Computed values

compound  symmetry  system  method  volume per atom [Å^3/atom]  experiment
monoclinic In<sub>2</sub>AlGaN<sub>4</sub>  Cm, #8  biaxial ε<sub>∥</sub> = +0.5%, (100) plane  GFN1-xTB (tight binding)  14.9  -
CuPt-ordered InGaP<sub>2</sub>  -  biaxial ε<sub>∥</sub> = -0.75%, (0001) plane  GFN1-xTB (tight binding)  23.9  -
Pb3ZnS4  R-3m  at 2 GPa  PET-OMat-S (machine-learned potential)  23.4  -
tetragonal strontium peroxide (SrO<sub>2</sub>)  I4/mmm, #139  -  PET-OMat-S (machine-learned potential)  14.5  volume 13.76 Å³/atom (diffraction)